DFT results

As measured, Ti6Ge5 (Ibam) has a volume of 16.00 Å³/atom (diffraction).
Q: What does DFT-r2SCAN give for Ti6Ge5 (space group Ibam)?
A: The volume is 15.9 Å³ per atom.

Q: What does DFT-r2SCAN give for ZnZr2N (space group P63/mmc)?
A: The density is 6.67 g/cm³, the energy above competing phases is 113 meV/atom, the cohesive energy is 5.47 eV/atom and the states at Fermi level is 0.38 per eV per atom.

Task: estimate the DFT-r2SCAN result for a (211) slab of CaS2H2 (space group Pnnm).
Answer: surface energy 0.35 J/m²

Q: What does a learned potential, quasi-harmonic to first order, on a structure that the potential relaxed and DFT didn't give for CuRh2Ti (space group P4/mmm)?
A: The thermal expansion along c at 300 K by a learned potential is 0.7 10⁻⁶/K.

Q: What does DFT-r2SCAN give for a (116) slab of Al2Au7Ag (space group I4/mmm)?
A: The work function is 4.82 eV.

Q: What does r²SCAN+rVV10 give for a (0001) slab of ScLiSe2 (space group R-3m)?
A: The ionization potential is 4.14 eV.

Task: estimate the r²SCAN+rVV10 result for the (102) surface of SbAsS3 (space group Pnma).
Answer: surface energy 0.26 J/m²

Q: What does DFT-r2SCAN give for a (110) slab of Pt7Li (space group Fm-3m)?
A: The surface energy is 1.95 J/m².

Task: estimate the DFT-r2SCAN result for RuMg3O6 (space group R-3).
Answer: shear modulus 63 GPa and Young's modulus 165 GPa

Experimentally, V2O3 (R-3c) has an ordered moment of 1.2 μB (for V).
Q: What does DFT-HSE06 give for corundum-type V2O3 (remark: the magnetic order is undecided)?
A: The largest atomic moment is 1.48 μB, the magnetisation is 0.00 T and the lead of parallel spins over the best other order is -26 meV per magnetic atom.

Q: What does DFT-r2SCAN give for AlTl3F6 (space group R-3)?
A: The energy of formation is -2.73 eV per atom.

Q: What does r²SCANh give for Sn3Sr4O10 (space group Cmce)?
A: The calculated least direct gap is 4.36 eV and the density is 5.591 g/cm³.

Q: What does DFT-r2SCAN give for the (110) surface of DyTi2Ga4 (space group I4/mmm)?
A: The surface energy is 1.53 J/m².

Q: What does DFT-r2SCAN give for BaLiP (space group P63/mmc)?
A: The density is 3.78 g/cm³, the energy above competing phases is -40 meV/atom and the cohesive energy is 3.44 eV/atom.

Q: What does PBEsol with spin-orbit coupling in second variation give for AlNi4Fe3 (space group I4/mmm)?
A: The orbital moment of the most magnetic atom in PBEsol is 0.048 μB.

Task: estimate the DFT-HSE06 result for AgK5I4 (space group I4/mmm).
Answer: calculated band gap 2.06 eV